PBE+D3(BJ) gives W<sub>2</sub>SSe<sub>3</sub> [P3m1] (biaxially strained by +1.5% in the (0001) plane) a lowest optical phonon frequency at Γ (imaginary shown as negative) of 25.89 cm^-1.
GGA-PBE gives ScGaAl2N4 [P4mm] a lowest optical phonon frequency at Γ (imaginary shown as negative) of 141.6 cm^-1.
BLYP predicts that Sn4ZnS5 [I4/mmm] has a lowest optical phonon frequency at Γ (imaginary shown as negative) of -153.3 cm^-1.
r²SCAN predicts that KLiTe<sub>2</sub> [P6<sub>3</sub>/mmc] (pressurized to 3 GPa) has a lowest optical phonon frequency at Γ (imaginary shown as negative) of -41.13 cm^-1.
MACE-MPA-0+D3(BJ) (machine-learned potential) gives chalcopyrite CuInSe<sub>2</sub> [I-42d] (uniaxial strain ε = -2% along [001]) a lowest optical phonon frequency at Γ (imaginary shown as negative) of 51.69 cm^-1.
GGA-PBEsol gives Ti<sub>2</sub>N<sub>2</sub>O [Cmc2<sub>1</sub>] a lowest optical phonon frequency at Γ (imaginary shown as negative) of 107.4 cm^-1, a mean high-frequency relative permittivity of 6.026 and a mean long-wavelength refractive index of 2.455.
In experiments on Al0.5Ga0.5N (alloy, P63mc), the electronic permittivity is 4.4 (film, in the basal plane, infrared ellipsometry). GGA-PBE predicts that GaAlN2 [R3m] has a lowest optical phonon frequency at Γ (imaginary shown as negative) of 176.8 cm^-1, a mean high-frequency relative permittivity of 5.223, a mean long-wavelength refractive index of 2.285 and a birefringence (n<sub>e</sub> − n<sub>o</sub>) of -0.002.
PET-OMat-S (machine-learned potential) predicts that BaB<sub>2</sub>C<sub>6</sub> [Amm2] has a lowest optical phonon frequency at Γ (imaginary shown as negative) of -52.13 cm^-1.